Computed values

orthorhombic GaAl2Sb3 in No. 44, tin at the antimony position (Sn_Sb) (next to 2 Al and 2 Ga), on 1 of 15 sublattice sites; mBJ; computed largest energy gap near the Fermi level 1.253 eV; computed HOMO-LUMO energy gap ΔE_HL 0.000 eV
rhombohedral InGaAsBi in No. 160; PET-OMat-S (machine-learned potential); elastic tensor component C44 19.74 GPa; polycrystalline Poisson's ratio ν (Hill average) 0.266; longitudinal wave velocity of the polycrystalline aggregate 3.391 km s⁻¹; transverse elastic wave velocity in the polycrystal 1.915 km s⁻¹; Debye characteristic temperature from elastic data 200.7 K
monoclinic ordered Al0.5Sc0.25Ga0.25N in No. 8; PBEsol; transverse elastic wave velocity in the polycrystal 5.551 km s⁻¹; Debye characteristic temperature from elastic data 869.5 K
anatase-type IrO2; r²SCAN+D3(BJ)-ATM; electronic density of states near the Fermi level (within about 0.4 eV) 0.511 states/eV per atom
AuBr in P42/ncm, under +1.2% of biaxial strain in the (001) plane; PBE; computed largest energy gap near the Fermi level 1.576 eV; computed HOMO-LUMO energy gap ΔE_HL 1.576 eV
Sc2InN3, (001) film, about 10 Å thick ({110} on the underlying cubic axes), with Y for the outermost Sc; PBEsol; ionisation energy 2.9 eV
YAgW2O8 in C2/m; r2SCAN; computed band gap E_g 3.3 eV
rhombohedral PtTe in No. 166; PBE+D3(BJ); volume per atom 22 Å3/atom [observed: volume 22.65 Å³/atom (diffraction)]
BaFe2Al9 in P6/mmm, neutral O interstitial, 24-atom cell; PBEsol; electronic density of states near the Fermi level (within about 0.4 eV) 0.473 states/eV per atom
rhombohedral Sc2SeTe2 in No. 160, sheet, 2L; PBE+D3(BJ); average nearest-neighbor distance ⟨d_NN⟩ 2.775 Å; thickness between the outermost atoms 16.44 Å; average spacing between adjacent layers 9.736 Å
hexagonal In2Bi in No. 194; PBEsol; electronic density of states near the Fermi level (within about 0.2 eV) 0.398 states/eV per atom
tetragonal PdGa5 in No. 140, neutral gallium monovacancy (V_Ga) (9-fold site), supercell size: 24 atoms, chemical potential limit: Pd-rich; PET-OMAD-S (machine-learned potential); defect formation enthalpy ΔH_f 0.3 eV
trigonal CaH12O6Br2 in No. 150; PBEsol; unit-cell parameter a 8.002 Å; unit cell dimension c 3.921 Å [observed: a = 8.164, c = 4.016 Å (diffraction)]
L12 Pt3Zn; PBEsol; ΔE_f -0.3 eV/atom
cubic NbFeCoSi in No. 216, (110) slab, 6.2 Å slab; MACE-MPA-0 (machine-learned potential); surface energy per unit area 1.8 J/m²
La2FeAlO6 in R-3, Ni substituting for Fe, 1 in 4; PW91; net magnetic moment of the simulation cell (spin only) 16 μB; largest local spin magnetic moment μ_spin 3.637 μB
hexagonal ordered GaTe0.5Se0.5 in No. 186, sheet, 2L; r²SCAN+D3(BJ); orientationally averaged effective hole mass (harmonic average) 0.208 m_0
orthorhombic ordered Cd0.5Zn0.5Te in No. 31, (100) slab, 6.8 Å slab; r2SCAN; E_vac − E_CBM 3.3 eV
hexagonal NaHg2 in No. 191, (11-20) slab, 10.3 Å slab; PBEsol; electronic density of states near the Fermi level (within about 0.2 eV) 0.394 states/eV per atom
orthorhombic Ta2O5 in No. 65, (110) slab, 3.7 Å slab; LDA; ionisation energy 7.1 eV
hexagonal ZnSe, (11-20) slab, 6.0 Å slab; PBE (remark: doubtful: it includes the strain energy of another functional's geometry); surface energy per unit area 0.3 J/m² [observed: ZnSe (F-43m): surface energy 0.6 J/m² ((110) face, fracture energy, fracture experiments)]
β-MoB in No. 63, (001) slab, 9.2 Å slab; WC (remark: doubtful: it includes the strain energy of another functional's geometry); surface energy per unit area 3.8 J/m²
trigonal CaAl2Si2 in No. 164, (11-20) slab, 8.3 Å slab; PBE; ionisation energy 3.9 eV
orthorhombic SiO2 in No. 20; HSE06@PBE; computed band gap E_g 7.5 eV [observed: SiO2 (phase not stated): band gap 9.0 eV (300 K)]
monoclinic MnSe2O6 in No. 14, antimony at the selenium position (Sb_Se), 12.5% Sb doping; LAK; net magnetic moment of the simulation cell (spin only) 11 μB; largest local spin magnetic moment μ_spin 2.897 μB
tetragonal TiHfCN in No. 99, zirconium at the hafnium position (Zr_Hf) (next to 4 C and 2 N), 25% Zr doping; r²SCAN+rVV10; electronic density of states near the Fermi level (within about 0.4 eV) 0.253 states/eV per atom
tetragonal ordered MgS0.5Se0.5 in No. 123, (110) slab, 13.3 Å slab; r2SCAN; surface energy per unit area 0.4 J/m²
Ag, (111) film, thickness ≈ 10 Å; PBE; computed band gap E_g 0.0 eV
monoclinic Si in No. 12, (110) slab, H-terminated 13.9 Å slab; PBEsol; E_vac − E_CBM 3.7 eV
monoclinic Ga2Al2NAsP2 in No. 8; LDA (remark: doubtful: it includes the strain energy of another functional's geometry); energy relative to the composition-weighted average of Ga2Al2NP3 and Ga2Al2NAs3 in their Cm forms -10.49 meV atom⁻¹
orthorhombic ordered Hf0.6Zr0.4N in No. 71, neutral hafnium monovacancy (V_Hf) (site 1 of 2), simulation box of 30 atoms; PBEsol; mean radial shift ⟨Δr⟩ of the defect's first neighbours (negative if inward) 0.093 Å; displacement d_max of the most displaced host atom 0.102 Å
monoclinic ordered TiMo0.5W0.5S4 in No. 6; r²SCAN+rVV10 (remark: doubtful: it includes the strain energy of another functional's geometry); ΔE_f -1.2 eV/atom